First-principles data

* LaYAl2O6 (R32, No. 155), ε_[0001] = -3%, uniaxial: HSE06@PBE calculated electronic band gap 6.6 eV
* Sc2InN3 (P-3m1), +3.6% shear strain between [0001] and [1-100]: GLLB-SC harmonic mean of the directional hole effective masses 0.466 m₀
* PbSnS2 (P3m1, No. 156): DFT (PBE) calculated electronic band gap 0.9 eV [experiment: PbSnS2 (Pnma): optical gap = 1.05 eV]
* GeSnCl4, nanosheet, with the lattice vectors of CdSnCl4: DFT (PBEsol) IP 6.9 eV
* CaLaAlO4 (I4mm), +1% biaxial strain in the (110) plane: DFT (PBE) energy relative to the unstrained structure 2.082 meV atom⁻¹, mean in-plane stress (negative in compression) 2.899 GPa
* Fe6VSi4 (R-3m): DFT (PBE) atomic volume 12 Å3/atom
* B4N3P (Amm2): hybrid DFT (HSE06) calculated electronic band gap 1.9 eV
* VC (P-6m2, No. 187), (0001) biaxial strain, ε = +2%: MACE-MPA-0 (machine-learned potential) energy relative to the unstrained structure 11.81 meV atom⁻¹, mean in-plane stress (negative in compression) 9.867 GPa
* MnNbP2 (P-3m1), on the lattice of MnVP2: DFT (PBEsol) density of states within about 0.2 eV of the Fermi energy 0.562 states/eV per atom, mean Fermi speed 3.287 10⁵ m/s, spin polarization near the Fermi level 2.09 %, maximum atom-resolved spin moment 1.283 Bohr magnetons
* TaSi3C2Ge2 (Cm, No. 8): DFT (PBEsol) mean first-shell distance at the Ta site 2.327 Å
* WS3 (Imma, No. 74): DFT (PBEsol) D_calc 6.183 g/cm3, average nearest-neighbour interatomic distance 2.289 Å, lattice parameter a 6.718 Å, lattice parameter b 8.116 Å, c-axis lattice parameter 5.517 Å, mean first-shell distance at the S site 2.302 Å
* Si2Bi2O (I4/mmm, No. 139): DFT (PBE) softest optical mode frequency at q = 0 (negative if unstable) 56.40 1/cm
* MnFeCo3Pt3 (P4mm, No. 99): DFT (PBEsol) magnetic moment per atom 1.5 μB/atom
* Cu (Fm-3m): RPBE atomic volume 12 Å3/atom [experiment: volume = 11.50 Å³/atom (diffraction)]
* W4Ag (Fmmm, No. 69), +2.4% (001) biaxial strain, out-of-plane dimension fixed: MACE-MPA-0 (machine-learned potential) energy relative to the unstrained structure 31.91 meV atom⁻¹, mean in-plane stress (negative in compression) 12.16 GPa
* Se (P3121, No. 152): PET-MAD-S 1.6+D3(BJ) (machine-learned potential) (remark: doubtful: it relaxed to a cell whose proportions differ from the given one's by over 8%) atomic volume 28 Å3/atom [experiment: volume = 27.26 Å³/atom (diffraction)]
* TiMoN (I-4m2, No. 119): rSCAN density of states within about 0.2 eV of the Fermi energy 0.511 states/eV per atom
* Ge2SSe3 (C2, No. 5), ε_[001] = +0.8%, uniaxial: DFT (r2SCAN) (remark: without LO-TO splitting) highest-frequency Γ mode without LO–TO splitting 364 1/cm
* Sc2ZnO4 (R3m, No. 160): DFT-LDA harmonic mean of the directional hole effective masses 0.976 m₀
* InGaN2 (Cm, No. 8): PBE0@PBE calculated electronic band gap 2.3 eV [experiment: In0.5Ga0.5N (alloy, wurtzite, P63mc): band gap = 1.75 eV (film, 295 K, optical absorption)]
* ScMnSi (P-62m, No. 189), in the ferromagnetic phase: DFT (PBEsol) E_f -0.7 eV atom⁻¹
* InBiO2 (P4mm, No. 99): DFT (PBE) D_calc 7.661 g/cm3, average nearest-neighbour interatomic distance 2.281 Å, lattice parameter a 3.918 Å, c-axis lattice parameter 5.025 Å, average In-site bond length (4 nearest neighbors) 2.334 Å
* Bi3SbSe6, nanosheet: DFT (PBE) E_f -0.3 eV atom⁻¹
* NaNCO (R3m, No. 160), ε_[0001] = +2.4%, uniaxial: PET-OMat-S (machine-learned potential) atomic volume 15 Å3/atom [experiment: unstrained NaNCO (R3m): volume = 13.93 Å³/atom (diffraction)]